Computed values

[MACE-MPA-0 (machine-learned potential)] Al3As2Sb (I-4m2): stiffness matrix element C44 = 41.82 GPa, ν (Hill average) = 0.309, empirical-model Hv = 4.457 GPa, speed of sound (longitudinal, polycrystalline) = 5.255 km s⁻¹, v_t (polycrystal) = 2.764 km s⁻¹, Debye temperature from elastic constants = 313.6 K
[MACE-MPA-0 (machine-learned potential)] CuSnP2 (I-42d): stiffness matrix element C44 = 29.52 GPa, ν (Hill average) = 0.335, speed of sound (longitudinal, polycrystalline) = 4.475 km s⁻¹, v_t (polycrystal) = 2.228 km s⁻¹, Debye temperature from elastic constants = 266.2 K
[MACE-MPA-0 (machine-learned potential)] Nb3CN2 (P-3m1): stiffness matrix element C44 = 123.3 GPa, ν (Hill average) = 0.387, speed of sound (longitudinal, polycrystalline) = 7.390 km s⁻¹, v_t (polycrystal) = 3.172 km s⁻¹, Debye temperature from elastic constants = 477.3 K
[MACE-MPA-0 (machine-learned potential)] Ba2TaOsO6 (P4/mmm): stiffness matrix element C44 = 73.41 GPa, ν (Hill average) = 0.324, speed of sound (longitudinal, polycrystalline) = 5.390 km s⁻¹, v_t (polycrystal) = 2.753 km s⁻¹, Debye temperature from elastic constants = 381.7 K
[PET-MAD-S 1.6 (machine-learned potential)] GaAlNSb (P3m1) (remark: doubtful: the cell is unstable against strain in DFT): stiffness matrix element C44 = 4.44 GPa
[MACE-MPA-0 (machine-learned potential)] MnFePtCo9 (P3m1): stiffness matrix element C44 = 69.00 GPa
[MACE-MPA-0 (machine-learned potential)] ordered AgGa0.5Al0.5O2 (P-6m2): stiffness matrix element C44 = 29.13 GPa
[MACE-MPA-0+D3(BJ) (machine-learned potential)] InNbC2 (P63mc): stiffness matrix element C44 = 25.99 GPa, ν (Hill average) = 0.354, speed of sound (longitudinal, polycrystalline) = 5.128 km s⁻¹, v_t (polycrystal) = 2.437 km s⁻¹, Debye temperature from elastic constants = 328.0 K
[r2SCAN] bcc tungsten: stiffness matrix element C44 = 152.1 GPa, ν (Hill average) = 0.285, speed of sound (longitudinal, polycrystalline) = 5.286 km s⁻¹, v_t (polycrystal) = 2.897 km s⁻¹, Debye temperature from elastic constants = 381.9 K; vs experiment: C44 = 160 GPa (bcc), Poisson's ratio = 0.28 (wire), longitudinal speed of sound = 5208 m/s (bcc, polycrystal), transverse speed of sound = 2.86 km/s (298 K), Debye temperature = 383 K (calorimetric, low-temperature limit)
[PBEsol] ScLuO3 (P3m1): stiffness matrix element C44 = 93.80 GPa, ν (Hill average) = 0.394, speed of sound (longitudinal, polycrystalline) = 5.385 km s⁻¹, v_t (polycrystal) = 2.255 km s⁻¹, Debye temperature from elastic constants = 335.9 K
[PBE] Hg3SeTe2 (P3m1), using the Cd3SeTe2 cell parameters (remark: doubtful): stiffness matrix element C44 = 11.05 GPa, ν (Hill average) = 0.370, speed of sound (longitudinal, polycrystalline) = 2.716 km s⁻¹, v_t (polycrystal) = 1.235 km s⁻¹, Debye temperature from elastic constants = 127.9 K
[MACE-MPA-0+D3(BJ) (machine-learned potential)] ordered ZrS0.5Se1.5 (P3m1), using the Sn2SSe3 cell parameters: stiffness matrix element C44 = 8.07 GPa
[PBE] LiInTe2 (lithium indium telluride) (R3m) (remark: doubtful): stiffness matrix element C44 = 6.95 GPa, ν (Hill average) = 0.315, speed of sound (longitudinal, polycrystalline) = 2.667 km s⁻¹, v_t (polycrystal) = 1.386 km s⁻¹, Debye temperature from elastic constants = 142.8 K
[PBEsol] face-centered cubic palladium: stiffness matrix element C44 = 77.80 GPa, v_t (polycrystal) = 2.109 km s⁻¹, Debye temperature from elastic constants = 290.1 K; vs experiment: C44 = 71.37 GPa (single crystal, 293 K, ultrasonic), transverse speed of sound = 1900 m/s (fcc), Debye temperature = 270 K (resistivity, high-temperature value, from about a third of theta to theta)
[LAK] beta-nickel monoaluminide: stiffness matrix element C44 = 141.5 GPa, ν (Hill average) = 0.280, speed of sound (longitudinal, polycrystalline) = 7.152 km s⁻¹, v_t (polycrystal) = 3.951 km s⁻¹, Debye temperature from elastic constants = 571.9 K; vs experiment: C44 = 112.1 GPa (B2), Poisson's ratio = 0.307
[PBE+D3(BJ)] InSbSe2Te (R3m): stiffness matrix element C44 = 9.42 GPa
[LDA] Al3AsBi2 (P3m1): stiffness matrix element C44 = 26.46 GPa, ν (Hill average) = 0.267, speed of sound (longitudinal, polycrystalline) = 4.026 km s⁻¹, v_t (polycrystal) = 2.270 km s⁻¹, Debye temperature from elastic constants = 248.1 K
[PBEsol] CdGa2S4 (cadmium thiogallate) (Fd-3m): stiffness matrix element C44 = 48.63 GPa, ν (Hill average) = 0.352, speed of sound (longitudinal, polycrystalline) = 5.101 km s⁻¹, v_t (polycrystal) = 2.436 km s⁻¹, Debye temperature from elastic constants = 301.0 K; vs experiment: CdGa2S4 (phase not stated): Debye temperature = 394 K (100 K, calorimetric, effective value from heat capacity at the stated temperature)
[PBEsol] Rh2Bi (Fm-3m): stiffness matrix element C44 = 38.77 GPa, ν (Hill average) = 0.387, speed of sound (longitudinal, polycrystalline) = 4.143 km s⁻¹, v_t (polycrystal) = 1.778 km s⁻¹, Debye temperature from elastic constants = 223.6 K
[MACE-MPA-0 (machine-learned potential)] In6P2NAs3 (P31m): stiffness matrix element C44 = 19.60 GPa, ν (Hill average) = 0.333, empirical-model Hv = 3.508 GPa, speed of sound (longitudinal, polycrystalline) = 4.175 km s⁻¹, v_t (polycrystal) = 2.090 km s⁻¹, Debye temperature from elastic constants = 236.4 K
[PET-OMat-S (machine-learned potential)] Mn2PI (P3m1) (remark: not the ground state; doubtful: it relaxed to a cell whose proportions differ from the given one's by over 8%): stiffness matrix element C44 = 1.62 GPa, ν (Hill average) = 0.387, speed of sound (longitudinal, polycrystalline) = 2.377 km s⁻¹, v_t (polycrystal) = 1.022 km s⁻¹, Debye temperature from elastic constants = 115.5 K
[PET-OMat-S (machine-learned potential)] MoSiC2 (P3m1): stiffness matrix element C44 = 45.64 GPa, ν (Hill average) = 0.365, speed of sound (longitudinal, polycrystalline) = 7.364 km s⁻¹, v_t (polycrystal) = 3.396 km s⁻¹, Debye temperature from elastic constants = 502.9 K
[PBE] Ag (silver) (Fm-3m): stiffness matrix element C44 = 45.91 GPa, ν (Hill average) = 0.365, speed of sound (longitudinal, polycrystalline) = 3.487 km s⁻¹, v_t (polycrystal) = 1.606 km s⁻¹, Debye temperature from elastic constants = 205.7 K; vs experiment: C44 = 46.1 GPa (single crystal), Poisson's ratio = 0.364 (296 K, annealed, >99.9% purity), longitudinal speed of sound = 3700 m/s, or 3.7 km/s (298 K, approximate typical value), transverse speed of sound = 1.59 km/s (polycrystal, 293 K), Debye temperature = 225 K (fcc, bulk value)
[MACE-MPA-0 (machine-learned potential)] Co2NBr (P3m1): stiffness matrix element C44 = 16.98 GPa, ν (Hill average) = 0.292, speed of sound (longitudinal, polycrystalline) = 3.812 km s⁻¹, v_t (polycrystal) = 2.066 km s⁻¹, Debye temperature from elastic constants = 287.3 K